hexagonal TiAs (titanium arsenide) in No. 187, -3% biaxial strain in the (0001) plane, other dimensions held by HSE12s (remark: without LO-TO splitting) → highest Γ-point phonon frequency 283 cm^-1
tetragonal MgLa2Y in No. 99, -0.8% biaxial strain in the (001) plane by PBEsol (remark: without LO-TO splitting) → highest Γ-point phonon frequency 206 cm^-1
fluorite cadmium fluoride by r2SCAN → average volume per atom 13.0 Å³ per atom; vs lab value: volume = 13.03 Å³/atom (diffraction)
orthorhombic ordered AlP0.25As0.5Sb0.25 in No. 25 by PBEsol → polycrystalline P-wave velocity 5.770 km s⁻¹, speed of sound (shear waves, polycrystal) 3.232 km s⁻¹, Debye characteristic temperature from elastic data 372.8 K